Within PET-MAD-S 1.6 (machine-learned potential), Ag4Bi in C2/m is found to have a shear modulus (Hill average) of 12.81 GPa, a Young's modulus (Hill average) of 36.56 GPa, a Poisson's ratio (Hill average) of 0.427, a longitudinal speed of sound in a polycrystal of 3.070 km/s, a transverse speed of sound in a polycrystal of 1.096 km/s and an elastic Debye temperature of 136.7 K.
AgInSeTe in R3m, rhombohedral was studied in MACE-MPA-0 (machine-learned potential), where its shear modulus (Hill average) equals 9.23 GPa, its Young's modulus (Hill average) equals 25.75 GPa, its elastic constant C11 equals 58.38 GPa, its elastic constant C12 equals 39.92 GPa, its elastic constant C13 equals 29.18 GPa and its elastic constant C33 equals 54.17 GPa.
titanium platinum silicide (TiPtSi) in P6$_3$mc, hexagonal was studied in PET-OMat-S (machine-learned potential), where its shear modulus (Hill average) equals 60.55 GPa, its Young's modulus (Hill average) equals 161.6 GPa, its energy relative to the Pnma structure equals 87.74 meV/atom, its Poisson's ratio (Hill average) equals 0.334, its longitudinal speed of sound in a polycrystal equals 5.033 km/s and its transverse speed of sound in a polycrystal equals 2.510 km/s.
manganese chromium tin oxide (MnCr$_2$SnO$_6$) in R3, rhombohedral was studied in rigid-ion Morse (force field), where its shear modulus (Hill average) equals 92.50 GPa, its Young's modulus (Hill average) equals 238.6 GPa, its elastic constant C11 equals 323.1 GPa, its elastic constant C12 equals 137.1 GPa, its elastic constant C13 equals 125.0 GPa and its elastic constant C33 equals 285.1 GPa.
manganese zinc copper telluride (MnZnCu$_2$Te$_4$) in P$\bar{4}$2m, tetragonal was studied in PET-OMat-S (machine-learned potential) (remark: not the ground state), where its shear modulus (Hill average) equals 11.56 GPa, its Young's modulus (Hill average) equals 29.42 GPa, its highest zone-centre vibration of the computed cell equals 204.6 cm⁻¹, its Poisson's ratio (Hill average) equals 0.273, its longitudinal speed of sound in a polycrystal equals 2.516 km/s and its transverse speed of sound in a polycrystal equals 1.407 km/s.
Within MACE-MPA-0+D3(BJ) (machine-learned potential), magnesium zinc oxide (MgZn$_4$O$_5$) in Immm, orthorhombic is found to have a shear modulus (Hill average) of 77.83 GPa, a Young's modulus (Hill average) of 204.9 GPa, a Poisson's ratio (Hill average) of 0.316, a longitudinal speed of sound in a polycrystal of 6.852 km/s, a transverse speed of sound in a polycrystal of 3.551 km/s and an elastic Debye temperature of 552.2 K.
Within PET-OMat-S (machine-learned potential), molybdenum cobalt boride (MoCo$_3$B$_2$) in P6/mmm, hexagonal is found to have a shear modulus (Hill average) of 132.6 GPa, a Young's modulus (Hill average) of 339.0 GPa, an elastic constant C11 of 387.7 GPa, an elastic constant C12 of 152.1 GPa, an elastic constant C13 of 200.5 GPa and an elastic constant C33 of 422.7 GPa.
Sr$_6$CTeCl$_6$ in P4/mmm, tetragonal was studied in SevenNet-0 (machine-learned potential), where its shear modulus (Hill average) equals 17.96 GPa, its Young's modulus (Hill average) equals 46.46 GPa, its elastic constant C11 equals 83.48 GPa, its elastic constant C12 equals 12.82 GPa, its elastic constant C13 equals 13.96 GPa and its elastic constant C33 equals 88.99 GPa.
Within EAM (force field), Ti3Mo in Cmcm is found to have a shear modulus (Hill average) of 53.17 GPa, a Young's modulus (Hill average) of 140.3 GPa, an energy relative to the Immm structure of -3.59 meV/atom, a Poisson's ratio (Hill average) of 0.320, a longitudinal speed of sound in a polycrystal of 5.890 km/s and a transverse speed of sound in a polycrystal of 3.032 km/s.
Within rVV10, vanadium(IV) telluride (VTe$_2$) in P$\bar{3}$m1, trigonal (remark: doubtful: the cell is unstable against strain in DFT) is found to have a shear modulus (Hill average) of 9.29 GPa, a Young's modulus (Hill average) of 25.65 GPa, an elastic constant C11 of 53.73 GPa, an elastic constant C12 of 43.24 GPa, an elastic constant C13 of 25.05 GPa and an elastic constant C33 of 40.88 GPa.
intermetallic ScTiCo$_2$ in P4/mmm, tetragonal was studied in PET-OMat-S (machine-learned potential), where its shear modulus (Hill average) equals 51.10 GPa, its Young's modulus (Hill average) equals 135.5 GPa, its elastic constant C11 equals 189.5 GPa, its elastic constant C12 equals 89.44 GPa, its elastic constant C13 equals 105.3 GPa and its elastic constant C33 equals 188.7 GPa.
CdZn$_3$S$_2$Te$_2$ in R3m, rhombohedral was studied in SevenNet-0 (machine-learned potential), where its shear modulus (Hill average) equals 9.02 GPa, its Young's modulus (Hill average) equals 25.37 GPa, its elastic constant C11 equals 58.13 GPa, its elastic constant C12 equals 35.09 GPa, its elastic constant C13 equals 33.50 GPa and its elastic constant C33 equals 89.00 GPa.
Within vdW-DF3-opt1, cesium silver gold selenide (Cs$_2$AgAuSe$_2$) in P$\bar{6}$m2, hexagonal is found to have a shear modulus (Hill average) of 16.57 GPa, a Young's modulus (Hill average) of 42.92 GPa, an elastic constant C11 of 74.29 GPa, an elastic constant C12 of 42.89 GPa, an elastic constant C13 of 15.61 GPa and an elastic constant C33 of 42.72 GPa.
intermetallic Mo$_7$Ni in Im$\bar{3}$m, cubic was studied in PET-OMat-S (machine-learned potential), where its shear modulus (Hill average) equals 93.33 GPa, its Young's modulus (Hill average) equals 247.3 GPa, its elastic constant C11 equals 335.0 GPa, its elastic constant C12 equals 185.8 GPa, its elastic constant C44 equals 108.4 GPa and its Poisson's ratio (Hill average) equals 0.325.
Within PET-OMAD-S (machine-learned potential), indium gallium aluminum nitride (InGa$_3$Al$_2$N$_6$) in C222, orthorhombic is found to have a shear modulus (Hill average) of 89.04 GPa, a Young's modulus (Hill average) of 228.5 GPa, a Poisson's ratio (Hill average) of 0.283, a Vickers hardness (empirical estimate) of 13.45 GPa, a longitudinal speed of sound in a polycrystal of 7.339 km/s and a transverse speed of sound in a polycrystal of 4.036 km/s.
Within DFT (PBEsol), InGa$_3$As$_3$Sb in P3m1, trigonal (on the lattice of InGa3P3Sb) is found to have a shear modulus (Hill average) of 31.47 GPa, a Young's modulus (Hill average) of 84.18 GPa, an elastic constant C11 of 130.2 GPa, an elastic constant C12 of 70.59 GPa, an elastic constant C13 of 53.04 GPa and an elastic constant C33 of 163.0 GPa.
Within PET-OMat-S (machine-learned potential), titanium molybdenum nitride (Ti$_2$Mo$_2$N$_3$) in I4/mmm, tetragonal is found to have a shear modulus (Hill average) of 158.1 GPa, a Young's modulus (Hill average) of 397.1 GPa, an elastic constant C11 of 554.4 GPa, an elastic constant C12 of 105.0 GPa, an elastic constant C13 of 137.3 GPa and an elastic constant C33 of 571.1 GPa.
Within SevenNet-0 (machine-learned potential), HgCdZn$_2$TeSe$_3$ in Pm, monoclinic is found to have a shear modulus (Hill average) of 13.84 GPa, a Young's modulus (Hill average) of 37.53 GPa, a Poisson's ratio (Hill average) of 0.356, a longitudinal speed of sound in a polycrystal of 3.232 km/s, a transverse speed of sound in a polycrystal of 1.529 km/s and an elastic Debye temperature of 168.0 K.
Within DFT (PBEsol), ZnSc$_2$GeN$_4$ in I$\bar{4}$2m, tetragonal (on the lattice of ZnGa2GeN4) is found to have a shear modulus (Hill average) of 26.23 GPa, a Young's modulus (Hill average) of 76.05 GPa, an elastic constant C11 of 268.8 GPa, an elastic constant C12 of 254.5 GPa and an elastic constant C13 of 236.1 GPa.
Within SevenNet-0 (machine-learned potential), copper platinum fluoride (CuPtF$_6$) in P$\bar{1}$, triclinic (remark: doubtful) is found to have a shear modulus (Hill average) of 11.21 GPa, a Young's modulus (Hill average) of 30.17 GPa, a Poisson's ratio (Hill average) of 0.346, a longitudinal speed of sound in a polycrystal of 2.829 km/s, a transverse speed of sound in a polycrystal of 1.374 km/s and an elastic Debye temperature of 195.4 K.
gold bismuth sulfide (AuBiS) in P1, triclinic was studied in DFT (PBEsol), where its shear modulus (Hill average) equals 6.96 GPa, its Young's modulus (Hill average) equals 19.58 GPa, its Poisson's ratio (Hill average) equals 0.406, its longitudinal speed of sound in a polycrystal equals 2.166 km/s, its transverse speed of sound in a polycrystal equals 0.860 km/s and its elastic Debye temperature equals 98.22 K.
Within r2SCAN meta-GGA, NaCl-type stannous sulfide is found to have a shear modulus (Hill average) of 32.99 GPa, a Young's modulus (Hill average) of 83.22 GPa, an elastic constant C11 of 142.7 GPa, an elastic constant C12 of 15.86 GPa, an elastic constant C44 of 20.62 GPa and a Poisson's ratio (Hill average) of 0.261. As measured, SnS (Pnma) has a shear modulus of 23.1 GPa (at room temperature, from the speeds of sound, on a sintered polycrystal), a Young's modulus of 39.6 GPa (ultrasonic pulse echo) and a Poisson's ratio of 0.251 (polycrystal, 97% dense, ultrasonic longitudinal and transverse speeds).
Sn4CGe3 in P3m1 was studied in DFT (PBEsol), where its shear modulus (Hill average) equals 27.34 GPa, its Young's modulus (Hill average) equals 71.02 GPa, its elastic constant C11 equals 89.72 GPa, its elastic constant C12 equals 40.43 GPa, its elastic constant C13 equals 36.24 GPa and its elastic constant C33 equals 130.4 GPa.
niobium vanadium oxide (NbVO$_4$) in Pmc2$_1$, orthorhombic was studied in r2SCAN meta-GGA, where its shear modulus (Hill average) equals 39.15 GPa, its Young's modulus (Hill average) equals 103.5 GPa, its largest spin moment on one atom equals 1.569 μB, its Poisson's ratio (Hill average) equals 0.323, its longitudinal speed of sound in a polycrystal equals 5.630 km/s and its transverse speed of sound in a polycrystal equals 2.882 km/s.